As measured, undoped HgTe (zincblende, F-43m) has a band gap of 0.0 eV (298 K, zero-gap, direct). When a Ge-on-Te substitution in mercury telluride (HgTe) (P3221) (16.7% Ge) is calculated with B3LYP, the calculated largest energy gap near the Fermi level is 0.346 eV and the calculated energy gap between occupied and unoccupied states is 0.346 eV.
We ran r2SCAN+rVV10 on Zn substituting for Tl in MgTlF3 (Pm-3m) (1 in 8) and found that its calculated largest energy gap near the Fermi level is 2.058 eV and its calculated energy gap between occupied and unoccupied states is 1.269 eV.
We ran HSE06 on Cl4Fr5H2Rb (Cm) (close pair) and found that its calculated largest energy gap near the Fermi level is 3.631 eV, its calculated energy gap between occupied and unoccupied states is 3.631 eV and its pair binding energy (negative = bound) is -0.018 eV.
We ran HSE06 on HgSe2Te2Zn3 (P3m1) and found that its calculated largest energy gap near the Fermi level is 0.526 eV and its calculated energy gap between occupied and unoccupied states is 0.526 eV.
We ran DD-RSH-CAM on a neutral P-on-Ag antisite in RbKAgP (Amm2) (32-atom cell) and found that its calculated largest energy gap near the Fermi level is 1.598 eV and its calculated energy gap between occupied and unoccupied states is 1.598 eV.
We ran HSE06 on a neutral interstitial Li atom in Br6GeRbSb (P312) (27-atom cell) (remark: doubtful: the cell's symmetry or starting geometry may have kept it from a lower structure) and found that its calculated largest energy gap near the Fermi level is 2.055 eV, its calculated energy gap between occupied and unoccupied states is 1.195 eV and its largest local spin magnetic moment μ_spin is 0.460 μB.
We ran r2SCAN on a C-on-N substitution (3-fold site) in Hf3N2O3 (Cmc21) (1 in 8) and found that its calculated largest energy gap near the Fermi level is 1.933 eV and its calculated energy gap between occupied and unoccupied states is 0.912 eV.
We ran HSE06 on BaH2O7Cl2 (C2/c) and found that its calculated largest energy gap near the Fermi level is 7.239 eV and its calculated energy gap between occupied and unoccupied states is 7.239 eV.
When lanthanum manganese gallium sulfide (La3MnGaS7) (P63) is calculated with r2SCAN+rVV10 (remark: not the ground state), the calculated largest energy gap near the Fermi level is 1.379 eV and the calculated energy gap between occupied and unoccupied states is 1.379 eV.
When an Au-on-Pb substitution (site 1 of 2) in magnesium lead sulfide (MgPb4S5) (C2/m) (1 in 12) is calculated with HSE06, the calculated largest energy gap near the Fermi level is 1.082 eV and the calculated energy gap between occupied and unoccupied states is 0.000 eV.
When a Cl-on-C substitution in AgBC4N4 (P-43m) (3.57% Cl) is calculated with DD-RSH-CAM, the calculated largest energy gap near the Fermi level is 6.101 eV, the calculated energy gap between occupied and unoccupied states is 6.101 eV, the total spin magnetic moment of the cell is 1 μB and the largest local spin magnetic moment μ_spin is 0.646 μB.
Measurements on undoped As2S5 (amorphous) find an optical gap of 2.2 eV (optical absorption edge). We ran HSE06+D3(BJ) on a P-on-As substitution in As2S5 (C2/c) (1 in 8) and found that its calculated largest energy gap near the Fermi level is 2.191 eV and its calculated energy gap between occupied and unoccupied states is 2.191 eV.
When a neutral Li interstitial in Zr3Ge3N8 (Imm2) (28-atom cell) is calculated with HSE06, the calculated largest energy gap near the Fermi level is 1.791 eV and the calculated energy gap between occupied and unoccupied states is 0.000 eV.
We ran evGW0@r2SCAN on lead palladium chloride (Pb2PdCl6) (P21/c) and found that its calculated largest energy gap near the Fermi level is 3.706 eV and its calculated energy gap between occupied and unoccupied states is 3.706 eV.
In experiments on RbYS2 (R-3m), the optical gap is 4.04 eV (at room temperature, from photoluminescence excitation spectra, on an Eu-doped single crystal). When a Cs-on-Rb substitution in rubidium yttrium sulfide (RbYS2) (R-3m) (1 in 7) is calculated with HSE06@PBE, the calculated largest energy gap near the Fermi level is 3.356 eV and the calculated energy gap between occupied and unoccupied states is 3.356 eV.
We ran HSE06 on a Br-on-Te substitution in Bi2O2Te (I4/mmm) (1 in 5) and found that its calculated largest energy gap near the Fermi level is 0.742 eV and its calculated energy gap between occupied and unoccupied states is 0.000 eV.